Computed values

CrO(OH) [R3m] | PBE | V/N: 9 Å³/atom; vs measured: volume 8.56 Å³/atom (300 K, diffraction)
Sr2HoTaO6 [P21/c] | HSE06 | V/N: 14 Å³/atom
La$_2$Hf$_4$O$_{11}$ [Cm] | r2SCAN | density ρ: 8.94 g cm⁻³ | cohesive energy (E$_{coh}$): 7.60 eV/atom
Cs$_2$Ag$_2$F$_{13}$ [P$\bar{1}$] | r2SCAN | V/N: 17 Å³/atom
NaCuS [P6$_3$/mmc] | HSEsol | calculated energy gap: 1.5 eV
Sr$_2$CdF$_6$ [P$\bar{6}$2m] | HSE06 | calculated energy gap: 7.2 eV
CaPtAu$_2$Si [P4/nmm] | r2SCAN | V/N: 20 Å³/atom
PbHgF$_4$ [Fddd] | optB86b-vdW | ΔE$_f$: -2.0 eV/atom
KCN [R3m], compare: mixture | PBEsol | PBEsol equilibrium volume: 18.89 Å³/atom | E$_f$ (PBEsol): -0.184 eV/atom; vs measured: KCN (Fm-3m): formation enthalpy -113 kJ/mol (298 K)
LiCdAlF$_6$ [R$\bar{3}$] | r2SCAN+rVV10 | density ρ: 4.14 g cm⁻³ | formation energy with respect to competing phases: 122 meV/atom | cohesive energy (E$_{coh}$): 4.52 eV/atom
CsSrTeCl [P4/nmm] | r2SCAN | V/N: 39 Å³/atom
KAl(CO$_3$)$_2$ [R$\bar{3}$m], non-spin-polarized | r2SCAN | shear modulus: 39 GPa | elastic modulus (E): 100 GPa
EuRe$_2$B$_6$ [Immm] | PBE | ΔE$_f$: -0.4 eV/atom
EuPtH3 [Pm-3m] | r2SCAN | V/N: 11 Å³/atom
Cs$_2$As$_3$ [Fmmm] | HSE06 | calculated E$_g$ (direct): 1.00 eV
ScCoH6 [Fm-3m] | r2SCAN | V/N: 10 Å³/atom
Cs$_3$AlH$_4$I$_2$ [C2] | r2SCAN | V/N: 32 Å³/atom
YMoN$_3$ [Pna2$_1$] | r2SCAN | net magnetic moment μ: 0.0 μ_B/atom
Rb$_2$Ni$_3$O$_4$ [R$\bar{3}$m], element: Ni | PBEsol, harmonic | lowest non-acoustic phonon frequency at Γ using the PBEsol functional (negative values denote imaginary modes): 74 cm-1 | GGA-PBEsol frequency of the top Gamma-point phonon excluding the LO shift: 643 cm-1 | lowest cell-doubling zone-boundary phonon frequency from PBEsol (imaginary frequencies given as negative): 28 cm-1 | most negative imaginary-mode wavenumber calculated with the PBEsol functional (0 if none): 0 cm-1 | highest phonon frequency calculated with PBEsol: 643 cm-1 | mean vibrational frequency calculated with the PBEsol functional: 302 cm-1
SrAs$_3$ [C2/m] | r2SCAN | density ρ: 5.09 g cm⁻³ | formation energy with respect to competing phases: -40 meV/atom | cohesive energy (E$_{coh}$): 3.33 eV/atom | electronic DOS g(E$_F$): 0.05 per eV per atom
CoCl$_2$ [R$\bar{3}$m] | PBE | net magnetic moment μ: 0.0 μ_B/atom
Ba2YGaTe5 [Cmc21] | HSE06 | calculated E$_g$ (direct): 1.08 eV; vs measured: band gap 1.08 eV (powder, diffuse reflectance)
FeNBr$_2$ [C2] | r2SCAN+U+rVV10 | maximum local magnetic moment: 3.60 μB | saturation magnetic polarisation J$_s$: 0.00 T | lowest energy among non-FM spin configurations, referenced to FM: -1 meV per magnetic atom
CsKCoO$_3$ [P2$_1$/m] | r2SCANh | net magnetic moment μ: 0.0 μ_B/atom
MnRhIr [P4/mmm] | r2SCAN | ΔE$_f$: -0.3 eV/atom
Y$_2$ZnTiO$_6$ [P2$_1$/m] | r2SCAN+U | ΔE$_f$: -3.3 eV/atom
Au$_3$TaS$_4$ [P$\bar{4}$3m] | r2SCAN | V/N: 26 Å³/atom
molybdomenite (PbSeO$_3$) | r2SCAN | density ρ: 6.95 g cm⁻³ | formation energy with respect to competing phases: -57 meV/atom | cohesive energy (E$_{coh}$): 3.89 eV/atom; vs measured: density 7 g/cm³ (monoclinic, 298 K)
Cr3VO7(OH) [Pm] | r2SCAN | density ρ: 4.75 g cm⁻³ | formation energy with respect to competing phases: 39 meV/atom | cohesive energy (E$_{coh}$): 5.31 eV/atom | electronic DOS g(E$_F$): 0.15 per eV per atom
tetragonal TbRh2Si2 [I4/mmm, no. 139] | PBE (remark: 4f levels left out) | calculated energy gap: 0.0 eV
In2ZrCl6 [Fm-3m] | r2SCAN+rVV10 | V/N: 27 Å³/atom
Rb2CdO2 [Pbcn] | r2SCAN | calculated E$_g$ (direct): 1.86 eV